crystal & symmetry & case & theory & remark & result & experimental value \\
\hline
CuAu-I-type Ga₂AsSb & - & +2% biaxial strain in the (001) plane & PBE+D3(BJ) & - & elastic strain energy 6.426 meV per atom; average in-plane normal stress (+ tensile, − compressive) 1.677 GPa & - \\
monoclinic Co₂ZnO₃ & C2/m, No. 12 & spins ferromagnetic & WC & - & magnetic moment 1.0 μB/atom & - \\
rhombohedral GaTaC₂ & R3m, No. 160 & on the lattice of GaVC2 & DFT-PBE & without LO-TO splitting & maximum zone-center phonon frequency (no LO-TO splitting) 837 cm^-1 & - \\
orthorhombic MnFe₂Pt & Pmm2, No. 25 & +3% biaxial strain in the (100) plane & DFT-r2SCAN & - & density of states within about 0.2 eV of the Fermi energy 0.510 states/eV per atom; spin polarisation in the vicinity of the Fermi level -43.16 %; max. atomic spin moment m_s 3.727 μB & - \\
KSbP2 & Fd-3m & - & SevenNet-l3i5 (machine-learned potential) & - & bulk elastic modulus 117 GPa & - \\
tetragonal In₃Ga₂AlAs₆ & P-4m2, No. 115 & - & PET-OMAD-S+D3(BJ) (machine-learned potential) & - & single-crystal elastic constant C44 38.54 GPa & - \\
rutile titanium(IV) oxide & P4₂/mnm, No. 136 & -0.5% biaxial strain in the (001) plane & MACE-MPA-0 (machine-learned potential) & - & average volume per atom 11 Å3/atom & unstrained TiO2 (P42/mnm): volume = 10.41 Å³/atom (diffraction) \\
tetragonal LuScAl₂O₆ & P4/mmm, No. 123 & - & SevenNet-0 (machine-learned potential) & without LO-TO splitting & maximum zone-center phonon frequency (no LO-TO splitting) 880 cm^-1 & - \\
tetragonal NdPd₂Si₂ & I4/mmm, No. 139 & - & DFT-PBEsol & - & magnetic moment 0.7 μB/atom & - \\
monoclinic Si₆C₅Ge & Cm, No. 8 & +1.2% biaxial strain in the (001) plane & PET-OMAD-S (machine-learned potential) & - & elastic strain energy 4.300 meV per atom; average in-plane normal stress (+ tensile, − compressive) 4.802 GPa & - \\
monoclinic Pb₃Se₂Te & C2/m, No. 12 & -1% biaxial strain in the (001) plane & GFN1-xTB (tight binding) & - & elastic strain energy 1.849 meV per atom; average in-plane normal stress (+ tensile, − compressive) -1.079 GPa & - \\
orthorhombic HfTi₂Ta₃N₆ & Pmm2, No. 25 & -0.75% uniaxial strain along [001] & DFT-PBE & - & density of states within about 0.4 eV of the Fermi energy 0.418 states/eV per atom; elastic strain energy 0.606 meV per atom; axial stress under uniaxial loading (tensile positive) -2.406 GPa & - \\